{"formula": "C1 Ca1 Ge2 Mo2", "sg": "P4/mmm, #123", "case": "N incorporated on the C sublattice, 1 in 4", "xc": "HSE06 hybrid DFT", "density of states within about 0.4 eV of the Fermi energy [states/eV per atom]": 0.314}
{"formula": "Br3 Li1 Sn1", "sg": "R3c, #161", "case": "(11-20) slab, 3.6 Å film", "xc": "r2SCAN meta-GGA", "computed minimum direct energy gap [eV]": 3.879}
{"formula": "Ba1 Ca1 Ge1", "sg": "Pnma, #62", "case": "Na incorporated on the Ca sublattice, 1 in 8", "xc": "N12", "remark": "doubtful: it includes the strain energy of another functional's geometry", "substitution energy [eV]": 1.0}
{"formula": "FeSi2", "sg": "P4/mmm", "case": "(101) surface, 9.5 Å film", "experimental value": "FeSi2 (Cmce): work function 4.7 eV (film, ultraviolet photoelectron spectroscopy)", "xc": "DFT (PBEsol)", "WF [eV]": 4.6}
{"formula": "ordered Sr0.5Ca0.5NbO3", "sg": "I-42m, #121", "case": "(100) slab, 8.4 Å film", "xc": "HSE12s", "WF [eV]": 2.6}
{"formula": "Fe3 Ta2 V1", "sg": "R-3m, #166", "case": "Zr incorporated on the vanadium sublattice, 1 in 4", "xc": "PBEsol+DMFT", "maximum long-time d-shell magnetic moment in the paramagnetic phase [μB]": 0.714, "max. instantaneous d moment [μB]": 1.939}
{"formula": "L12 PtNi3", "sg": "Pm-3m, #221", "case": "Ge incorporated on the Ni sublattice, 1 in 24", "xc": "r2SCAN meta-GGA", "density of states within about 0.4 eV of the Fermi energy [states/eV per atom]": 1.097, "spin polarisation of the electronic states near the Fermi level [%]": -70.90, "total spin moment ms of the cell [μB]": 21.33, "maximum site-projected spin moment [μB]": 0.933}
{"formula": "Ti10FeSb5", "sg": "C2", "case": "neutral Sb vacancy (next to 2 Fe and 8 Ti), 32-atom cell", "xc": "r2SCAN meta-GGA", "remark": "doubtful", "density of states within about 0.4 eV of the Fermi energy [states/eV per atom]": 0.955, "spin polarisation of the electronic states near the Fermi level [%]": -8.95, "total spin moment ms of the cell [μB]": 0.980, "maximum site-projected spin moment [μB]": 2.017}